Task: estimate the MS1 result for VRh3 [Pm-3m].
Answer: volume 13 Å3/atom
Experiment gives it a volume of 13.55 Å³/atom (diffraction).

Task: estimate the PBEsol result for NaLiGeF6 [P312].
Answer: computed minimum direct energy gap 6.346 eV

Task: estimate the PBEsol result for InPd2F8 [C2/m] (under uniaxial strain of -1% in the [010] direction).
Answer: softest optical mode frequency at q = 0 (negative if unstable) 55.85 cm⁻¹

Q: What does r2SCAN+SOC give for PtPdRb4H4 [Cmmm]?
A: The effective mass of electrons is 0.39 m_0.